Q: What does r²SCAN give for Pd2CuAu (P4/mmm, tetragonal) (remark: without LO-TO splitting)?
A: The maximum zone-center phonon frequency (no LO-TO splitting) is 227 1/cm.

Q: What does HSE06 give for Ga4BAs5 (I-4m2, tetragonal) (uniaxially strained by +2% along [100]) (remark: without LO-TO splitting)?
A: The maximum zone-center phonon frequency (no LO-TO splitting) is 583 1/cm.

Task: estimate the PBEsol result for LiRhF6 (R-3, rhombohedral) (remark: without LO-TO splitting).
Answer: maximum zone-center phonon frequency (no LO-TO splitting) 633 1/cm

Q: What does rVV10 give for LiSr2AgO4 (P4/mmm, tetragonal) (uniaxially strained by +3% along [001], zero transverse strain) (remark: without LO-TO splitting)?
A: The maximum zone-center phonon frequency (no LO-TO splitting) is 544 1/cm.

Q: What does r²SCAN+rVV10 give for MoSSe (P21/m) (on the lattice of SnSSe) (remark: without LO-TO splitting)?
A: The maximum zone-center phonon frequency (no LO-TO splitting) is 281 1/cm.
In experiments on MoSSe (P3m1), the highest zone-centre phonon is 442 cm⁻¹ (film, 1 layer, 10 K, Raman).

Q: What does r²SCAN+rVV10 give for GeZr2S3Se3 (P3m1) (-0.75% biaxial strain in the (10-10) plane) (remark: without LO-TO splitting)?
A: The maximum zone-center phonon frequency (no LO-TO splitting) is 345 1/cm.

Task: estimate the Stillinger-Weber (force field) result for ordered HgS0.125Se0.875 (P3m1, trigonal) (remark: without LO-TO splitting).
Answer: maximum zone-center phonon frequency (no LO-TO splitting) 334 1/cm

Task: estimate the PET-OMAD-S (machine-learned potential) result for Cu3AsSe4 (I-42m) (+1.6% uniaxial strain along [001], other dimensions held) (remark: without LO-TO splitting).
Answer: maximum zone-center phonon frequency (no LO-TO splitting) 219 1/cm

Q: What does PET-OMat-S (machine-learned potential) give for Zr2PdAl2 (P4/mbm, tetragonal) (remark: without LO-TO splitting)?
A: The maximum zone-center phonon frequency (no LO-TO splitting) is 381 1/cm.

Task: estimate the PBEsol result for ordered InAs0.25P0.75 (Cm, monoclinic) (in the In4SbP3 lattice) (remark: without LO-TO splitting).
Answer: maximum zone-center phonon frequency (no LO-TO splitting) 294 1/cm

Q: What does SevenNet-0 (machine-learned potential) give for NiGaAl (F-43m, cubic) (in the CuGaAl lattice) (remark: without LO-TO splitting)?
A: The maximum zone-center phonon frequency (no LO-TO splitting) is 199 1/cm.

Q: What does PET-MAD-S 1.6 (machine-learned potential) give for CaYAgIn (F-43m, cubic) (remark: without LO-TO splitting)?
A: The maximum zone-center phonon frequency (no LO-TO splitting) is 188 1/cm.

Q: What does optB88-vdW give for Cu2VS4 (P-42m, tetragonal) (remark: without LO-TO splitting)?
A: The maximum zone-center phonon frequency (no LO-TO splitting) is 457 1/cm.

Q: What does EAM (force field) give for MgPd3Pt2 (P-3m1, trigonal) (remark: without LO-TO splitting)?
A: The maximum zone-center phonon frequency (no LO-TO splitting) is 362 1/cm.

Q: What does r²SCAN give for In2Ga5Sb7 (I-4m2) (remark: without LO-TO splitting)?
A: The maximum zone-center phonon frequency (no LO-TO splitting) is 221 1/cm.

Task: estimate the r²SCAN result for VWCuPt (Pmmm, orthorhombic) (remark: without LO-TO splitting).
Answer: maximum zone-center phonon frequency (no LO-TO splitting) 237 1/cm

Task: estimate the Stillinger-Weber (force field) result for ordered CdS0.625Te0.375 (P3m1, trigonal) (remark: without LO-TO splitting).
Answer: maximum zone-center phonon frequency (no LO-TO splitting) 364 1/cm

Task: estimate the HSE06 result for Pd3Zn (I4/mmm, tetragonal) (remark: without LO-TO splitting).
Answer: maximum zone-center phonon frequency (no LO-TO splitting) 214 1/cm

Task: estimate the rVV10 result for PtMnTe4 (P2/m) (remark: not the ground state; without LO-TO splitting).
Answer: maximum zone-center phonon frequency (no LO-TO splitting) 207 1/cm

Task: estimate the PBEsol result for Ti6PtGa (Pm-3, cubic) (remark: without LO-TO splitting).
Answer: maximum zone-center phonon frequency (no LO-TO splitting) 314 1/cm

Task: estimate the r²SCAN result for MgCdZn2S4 (R3m) (-2.4% uniaxial strain along [11-20]) (remark: without LO-TO splitting).
Answer: maximum zone-center phonon frequency (no LO-TO splitting) 388 1/cm

Task: estimate the r²SCAN result for MgLa2TiO6 (C2/m) (+2.4% uniaxial strain along [001]) (remark: without LO-TO splitting).
Answer: maximum zone-center phonon frequency (no LO-TO splitting) 713 1/cm
In the lab, unstrained MgLa2TiO6 (P21/c) shows a highest zone-centre phonon of 722.2 cm⁻¹ (powder, Raman).

Q: What does HSE06 give for BaPb2N2 (P-3m1, trigonal) (in the BaCd2N2 lattice) (remark: without LO-TO splitting)?
A: The maximum zone-center phonon frequency (no LO-TO splitting) is 465 1/cm.

Task: estimate the HSE06+D3(BJ) result for C6N6O3 (P63/m, hexagonal) (at 4 GPa) (remark: without LO-TO splitting).
Answer: maximum zone-center phonon frequency (no LO-TO splitting) 2355 1/cm

Task: estimate the r²SCAN result for CdSc2O4 (P-42m, tetragonal) (in the CdGa2O4 lattice) (remark: without LO-TO splitting).
Answer: maximum zone-center phonon frequency (no LO-TO splitting) 702 1/cm

Q: What does PET-OMat-S (machine-learned potential) give for B2 MnPd (Pm-3m, cubic) ((110) in-plane biaxial strain of -1%) (remark: not the ground state; without LO-TO splitting)?
A: The maximum zone-center phonon frequency (no LO-TO splitting) is 208 1/cm.

Task: estimate the r²SCAN result for SnHfSi2O8 (C2/m, monoclinic) (remark: without LO-TO splitting).
Answer: maximum zone-center phonon frequency (no LO-TO splitting) 873 1/cm

Q: What does MACE-MPA-0 (machine-learned potential) give for Ba2LaAsO6 (C2/m, monoclinic) (remark: without LO-TO splitting)?
A: The maximum zone-center phonon frequency (no LO-TO splitting) is 677 1/cm.

Task: estimate the MACE-MPA-0 (machine-learned potential) result for AgGaTe2O8 (C2/m) (remark: without LO-TO splitting).
Answer: maximum zone-center phonon frequency (no LO-TO splitting) 762 1/cm

Q: What does PET-OMat-S (machine-learned potential) give for Co2PtPdSi2 (P4mm) (+2.25% uniaxial strain along [110]) (remark: without LO-TO splitting)?
A: The maximum zone-center phonon frequency (no LO-TO splitting) is 422 1/cm.

Q: What does PBEsol give for La2SrSnO6 (R-3, rhombohedral) (remark: without LO-TO splitting)?
A: The maximum zone-center phonon frequency (no LO-TO splitting) is 604 1/cm.

Task: estimate the PET-OMat-S (machine-learned potential) result for Ti2Au (I4/mcm) (remark: without LO-TO splitting).
Answer: maximum zone-center phonon frequency (no LO-TO splitting) 253 1/cm